We ran PET-OMAD-S (machine-learned potential) on Sc4In3N7 (R-3m) (R-3m order with 14% unlike pairs) and found that its softest optical mode frequency at q = 0 (negative if unstable) is 70.11 cm^-1.

When La$_2$PbSnO$_6$ (R$\bar{3}$) is calculated with PBE (remark: without LO-TO splitting), the highest phonon wavenumber at q = 0 (without LO–TO splitting) is 564 cm^-1.

We ran PBE on a sheet of PtPdSe2S2 and found that its electron band mass is 0.66 mₑ.

We ran CHGNet 0.3.0 (machine-learned potential) on CSi2 (C2/m) (-2.4% biaxial strain in the (100) plane, other dimensions held) and found that its strain-induced change in total energy is 12.13 meV/atom and its mean biaxial stress (tension positive) is -6.474 GPa.

When Pt4Ni2Ge2Si (Amm2) (-2% biaxial strain in the (001) plane) is calculated with rSCAN, the computed bandgap energy is 0.0 eV.

When Mn$_3$CoSi$_4$ (R3) is calculated with vdW-DF-cx (remark: doubtful: it includes the strain energy of another functional's geometry), the ΔE$_f$ is -0.5 eV per atom.

When Li$_2$PdAl (F$\bar{4}$3m) is calculated with PBEsol, the average volume per atom is 14 Å^3/atom. Experiment gives it a volume of 13.72 Å³/atom (diffraction).

When 4H diamond (C) (P6$_3$/mmc) is calculated with non-SCC DFTB (tight binding), the average volume per atom is 6 Å^3/atom. In the lab, C (Fd-3m) shows a volume of 5.67 Å³/atom (303 K, diffraction).

When SiO2 (P6222) (-0.5% uniaxial strain along [0001]) is calculated with non-SCC DFTB (tight binding), the softest optical mode frequency at q = 0 (negative if unstable) is -55.34 cm^-1.

We ran vdW-DF2 on SrCuN (P6$_3$/mmc) and found that its Voigt–Reuss–Hill shear modulus is 29.18 GPa, its Young's modulus (Voigt–Reuss–Hill average) is 77.49 GPa, its elastic constant C$_{11}$ is 119.0 GPa, its elastic constant C$_{12}$ is 86.96 GPa, its elastic constant C$_{13}$ is 32.47 GPa and its elastic constant C$_{33}$ is 137.5 GPa.

We ran r2SCAN on Ge$_5$C$_3$ (P3m1) (pressure: 8 GPa) and found that its computed bandgap energy is 0.0 eV.

When Cd$_4$TeS$_3$ (P$\bar{4}$3m) (uniaxial strain ε = +0.8% along [111]) is calculated with PBEsol, the hole conductivity effective mass (directional harmonic mean) is 0.205 mₑ, the strain-induced change in total energy is 0.284 meV/atom and the uniaxial stress (+ tensile, − compressive) is 0.497 GPa.

When Ca2TiRuO6 (P4/mmm) is calculated with PBE, the density of states within about 0.2 eV of the Fermi energy is 0.336 states/eV per atom.

We ran GW (G₀W₀@PBE) on MgTiO$_3$ (P4mm) (pressure: 2.5 GPa) and found that its computed bandgap energy is 4.4 eV. Experiment gives MgTiO3 (R-3) at ambient pressure a band gap of 3.7 eV (298 K).

We ran LDA on Ti$_3$Mo$_3$Co$_7$ (R3m) (under biaxial strain of -1.5% in the (11$\bar{2}$0) plane) and found that its computed bandgap energy is 0.0 eV.

When SiGe (Amm2) (under biaxial strain of +2.4% in the (100) plane) is calculated with PBE (remark: doubtful), the strain-induced change in total energy is 13.27 meV/atom.